Calculated properties

Pd2Ni3 (space group C2/m, monoclinic), (001) face, 10.9 Å film by DFT (LDA) → surface energy 2.69 J/m^2
ScIn3C3 (space group P-6m2, hexagonal), (11-20) face, 7.6 Å film by DFT-r2SCAN → computed energy gap 0.00 eV
TiRuO4 (space group Cmmm, orthorhombic), (010) face, 13.2 Å film by DFT-r2SCAN → surface energy 0.68 J/m^2
MgO (magnesium oxide), N substitutional on O, 1 in 16 by r2SCAN+D4 → computed largest Eg near the Fermi energy 4.843 eV, computed ε(lowest unoccupied) − ε(highest occupied) 0.000 eV; vs experimental value: undoped MgO (NaCl type, Fm-3m): band gap 8.0 eV
In4PAsSb2 (space group P3m1, trigonal), neutral Sb on the As site, under -0.75% of biaxial strain in the (0001) plane (on the ordered crystal's own axes), 32-atom cell, from the pure elements by DFT-PBE (remark: doubtful: it includes the strain energy of another functional's geometry) → defect formation energy 0.51 eV
TiSiC2 (space group P3m1, trigonal), (11-20) face, 9.7 Å film by DFT (LDA) → computed energy gap 0.90 eV
Mg2Hg3STe4 (space group Cm, monoclinic), neutral Mg vacancy (next to 4 Te), 30-atom cell by DFT-r2SCAN (remark: doubtful) → total spin magnetic moment of the cell 0.500 μB, maximum local spin moment 0.061 μB
Ti2MoN3 (space group Immm, orthorhombic) by DFT-PBEsol → volume per atom 9.5 Å³/atom
Co3Si (space group P63/mmc, hexagonal), (0001) face, 3.9 Å film by DFT (LDA) → E_vac − EF 4.92 eV
Rb3NaF4 (space group Pm-3m, cubic) by DFT-PBEsol → GH 16.10 GPa, polycrystalline Young's modulus (Hill) 41.34 GPa, ω_max(Γ) of the simulation cell 214.3 1/cm, νH 0.284, longitudinal wave velocity of the polycrystalline aggregate 3.840 km/s, isotropic aggregate VS 2.110 km/s
ScInN2 (space group Pmn21, orthorhombic), O substitutional on N (next to 1 In and 3 Sc), 1 in 16 by DFT-r2SCAN → cell parameter a 3.515 angstrom, b lattice parameter 6.948 angstrom, c-axis length 4.943 angstrom, ⟨d⟩ from the doped site to its 4 NNs 2.171 angstrom, per-atom volume change ΔV/V0 0.682 %
Ti3CN2 (space group P-3m1), Zr substituting for Ti (next to 6 N), 1 in 12 by DFT-PBE → N(E) within ~0.4 eV of EF 0.373 states/eV per atom
Ge5C3 (space group Pmm2, orthorhombic), P substitutional on C (site 2 of 2), 16.7% P by GFN1-xTB (tight binding) → N(E) within ~0.4 eV of EF 0.171 states/eV per atom
tetragonal lead(II) oxide, atomically thin sheet, 2 layers by DFT-r2SCAN → computed energy gap 2.35 eV; vs experimental value: PbO (P4/nmm): band gap 1.94 eV (an indirect gap, at 300 K, by optical absorption, on a single crystal)
InGaPAs (space group I212121, orthorhombic) by DFT-HSE06 → computed energy gap 1.11 eV
SrCaSbI (space group P4/mmm, tetragonal), (110) face, 9.9 Å film by r2SCAN+D3(BJ) → computed energy gap 0.82 eV
zinc-blende cadmium sulfide, (110) face, 8.3 Å film by DFT-PBE → ionization energy 6.01 eV; vs experimental value: CdS (phase not stated): ionisation energy 6.7 eV (single crystal, (110) face, 1x1 surface)
HfNiSi2 (space group Pmn21, orthorhombic) by DFT-PBEsol → cell parameter a 3.830 angstrom, b lattice parameter 5.616 angstrom, c-axis length 5.128 angstrom, density 8.833 g/cc, mean nearest-neighbor separation 2.436 angstrom, shortest interatomic contact 2.347 angstrom
InGaAl4P4As2 (space group C2, monoclinic) by DFT-r2SCAN → volume per atom 22.1 Å³/atom
InGa2Al2As5 (space group R3m, rhombohedral) by MACE-MPA-0 (machine-learned potential) → elastic tensor component C44 24.72 GPa, νH 0.310, empirically estimated Vickers hardness 4.372 GPa
TaNbP2 (space group Pc, monoclinic) by DFT-PBE → isotropic aggregate VS 3.688 km/s, Debye characteristic temperature from elastic data 484.2 K
ZrSn2PtSe8 (space group P2/m, monoclinic) by r2SCAN+D3(BJ) → directionally averaged hole effective mass (harmonic mean) 0.496 m₀
Ta2O5 (tantalum pentoxide) (space group C2/m, monoclinic) by DFT-PBE → static relative permittivity 16.9; vs experimental value: Ta2O5 (phase not stated): static permittivity 25 (298 K, approximate)
Li2AuGa (space group F-43m, cubic), (110) face, 8.7 Å film by DFT-r2SCAN → computed energy gap 0.00 eV
TiTaAl4 (space group Amm2) by DFT-PBE → N(E) within ~0.4 eV of EF 0.441 states/eV per atom
Zr4Al3 (space group Cmmm, orthorhombic), neutral Al on the Zr site (8-fold site), 28-atom cell by DFT (LDA) → N(E) within ~0.4 eV of EF 0.609 states/eV per atom
LiTi3S6 (space group P-3m1, trigonal), Hf substitutional on Ti (site 2 of 2), 1 in 9 by DFT-r2SCAN (remark: doubtful) → N(E) within ~0.4 eV of EF 0.338 states/eV per atom
HfSSe (space group R3m, rhombohedral), atomically thin sheet, 1 layer by PBE+D3(BJ) → energy of cleavage 0.41 J/m^2
skutterudite cobalt triphosphide, neutral Co vacancy, 32-atom cell, Co-rich by LAK (remark: doubtful: it includes the strain energy of another functional's geometry) → defect formation energy 5.13 eV
η-AuSn4 (space group Ccce) by DFT-PBEsol (remark: doubtful) → N(E) within ~0.2 eV of EF 0.448 states/eV per atom
Mg4Sb2O (space group I4/mmm), (001) surface, 21.6 Å film by vdW-DF → E_vac − EF 4.14 eV
CuPt-ordered Ga2AsSb (space group R3m, rhombohedral), (11-20) face, 4.2 Å film by DFT (LDA) → electron affinity 3.93 eV